DFT results

DFT (LDA) predicts that Cu2In in Fd-3m has a calculated VBM–CBM gap of 0.00 eV. LC-ωPBE predicts that rhombohedral NaPSe$_{2}$ in R$\bar{3}$m has a calculated VBM–CBM gap of 5.10 eV. rVV10 gives trigonal HfMo$_{4}$Se$_{10}$ in P$\bar{3}$m1 (at the lattice parameters of HfSn$_{4}$Se$_{10}$) a calculated VBM–CBM gap of 0.00 eV. MS-PBEl gives rhombohedral CsRbHCl in R3m ((0001)-plane biaxial strain: +1.6%, cell clamped out of plane) a calculated VBM–CBM gap of 3.83 eV. MS-PBEl gives BaCa2P2 in P-3m1 (+3% uniaxial strain along [11-20], other dimensions held) a calculated VBM–CBM gap of 1.82 eV. As measured, CuAlS2 (I-42d) at ambient pressure has a band gap of 3.5 eV (optical absorption and thermoreflectance). hybrid DFT (HSE06) predicts that chalcopyrite copper aluminum disulfide in I$\bar{4}$2d (at a pressure of 4 GPa) has a calculated VBM–CBM gap of 3.06 eV. hybrid DFT (HSE06) predicts that cubic ordered Cs$_{0.75}$K$_{0.25}$Au in Pm$\bar{3}$m has a calculated VBM–CBM gap of 2.11 eV. DD-RSH-CAM predicts that tetragonal CdZnGeS$_{4}$ in I$\bar{4}$ has a calculated VBM–CBM gap of 3.55 eV. hybrid DFT (HSE06) gives cubic RuCuP in F$\bar{4}$3m (at the lattice parameters of RuPdP) a calculated VBM–CBM gap of 0.00 eV. DFT (PBEsol) gives InAlPSb in Pmm2 (at 1.5 GPa) a calculated VBM–CBM gap of 0.33 eV. In experiments on unstrained In2Ge2O7 (C2/m), the band gap is 4.43 eV. GLLB-SC gives thortveitite-type indium germanate (+3.6% shear deformation between [100] and [010]) a calculated VBM–CBM gap of 4.43 eV. hybrid DFT (HSE06) gives orthorhombic CaLuGaSi in Amm2 a calculated VBM–CBM gap of 0.00 eV. hybrid DFT (HSE06) gives KCl2F in P4/mmm (on the lattice of RbCl2F) a calculated VBM–CBM gap of 3.89 eV. PBEsol+SOC gives TiTa4 in R-3m (-2.4% biaxial strain in the (0001) plane) a calculated VBM–CBM gap of 0.00 eV. HISS predicts that Ag2HgGeSe2Te2 in Fmm2 has a calculated VBM–CBM gap of 0.54 eV. DD-RSH-CAM predicts that tetragonal silicon tetrachloride in I$\bar{4}$2m (at the lattice parameters of SiBr$_{4}$) has a calculated VBM–CBM gap of 10.42 eV. DFT (r2SCAN) gives GaAlN2 in P-4m2 (+0.8% biaxial strain in the (001) plane) a calculated VBM–CBM gap of 3.22 eV. DFT (LDA) gives monoclinic Ag$_{2}$HgSnSTe$_{3}$ in Cm (at a pressure of 4 GPa) (remark: doubtful: the gap is so narrow that the bands may be crossed or inverted) a calculated VBM–CBM gap of 0.13 eV. DFT (PBEsol) gives monoclinic NaLiCdO$_{2}$ in C2/m ((001) biaxial strain, ε = +2.25%) a calculated VBM–CBM gap of 1.02 eV. DFT (PBEsol) predicts that monoclinic In$_{2}$TiF$_{6}$ in C2/m (+3% shear deformation between [001] and [010]) (remark: doubtful) has a calculated VBM–CBM gap of 1.48 eV. WC predicts that tetragonal HfTiNbCu in P4mm (at the lattice parameters of HfTiNbAu) has a calculated VBM–CBM gap of 0.00 eV. r²SCAN0 gives orthorhombic SrCa$_{4}$Bi$_{2}$O$_{2}$ in Pmm2 a calculated VBM–CBM gap of 2.08 eV. hybrid DFT (HSE06) predicts that tetragonal MoCuAl$_{4}$ in I4/mmm (at the lattice parameters of TiCuAl$_{4}$) has a calculated VBM–CBM gap of 0.00 eV. hybrid DFT (HSE06) predicts that chalcopyrite CuBSe$_{2}$ ((001) biaxial strain, ε = +1.5%) has a calculated VBM–CBM gap of 2.31 eV.